## FePtCu₂ (I4̄m2)
EAM (force field) results
G_VRH: 43.14 GPa
aggregate Young's modulus Y (VRH): 118.5 GPa
elastic constant C11: 185.2 GPa
elastic constant C12: 121.8 GPa
elastic constant C13: 154.1 GPa
elastic constant C33: 183.7 GPa

## Co₂TaAl (P4/mmm)
rSCAN results
calculated VBM–CBM gap: 0.00 eV

## COSe (R3m), +3% equibiaxial strain in (101̄0)
HSE06+D3 results
calculated smallest valence-to-conduction band gap at the same k-point: 5.573 eV
strain energy: 1.094 meV/atom
avg. in-plane stress (+ = tension): 0.298 GPa

## Ti₂Co₃Al₃ (P4mm)
GGA-PBEsol results
volume per atom: 13.0 Å³/atom

## ordered Al₀.₅Ga₀.₅ (R3̄m)
RPA@r²SCAN results
ΔH_f: 0.05 eV/atom

## Ba2SrI6 (P-62m), +1.6% uniaxial strain along [11-20]
r²SCAN results
volume per atom: 41.2 Å³/atom

## Ba2La2Cu2Se3S3 (Pm), +4.5% biaxial strain in the (001) plane
r²SCAN results
volume per atom: 29.6 Å³/atom

## Ga3Al3P4N2 (P3m1), -1.2% biaxial strain in the (11-20) plane
r²SCAN+D4 results
calculated smallest valence-to-conduction band gap at the same k-point: 0.329 eV

## SrNb₂O₆ (Pbcn), at the lattice parameters of CaNb₂O₆
HSE results
calculated smallest valence-to-conduction band gap at the same k-point: 5.291 eV
experiment: unstrained SrNb2O6 (P21/c): band gap = 4.18 eV (powder, UV-vis diffuse reflectance absorption edge)

## MgSc₄Al₅ (P4/mmm), -1.5% equibiaxial strain in (001)
HSE results
volume per atom: 19.0 Å³/atom

## ordered Ba₀.₅Sr₀.₅ZnSn (P3̄m1)
rMS-RPBEl results
calculated VBM–CBM gap: 0.00 eV

## MnFe₃N₄ (P4̄3m)
GGA-PBEsol results
remark: doubtful: two programs disagree under PBEsol
real part of the complex refractive index at 589 nm: 2.826
extinction coefficient at 589 nm: 4.173
extinction coefficient at 193 nm: 1.438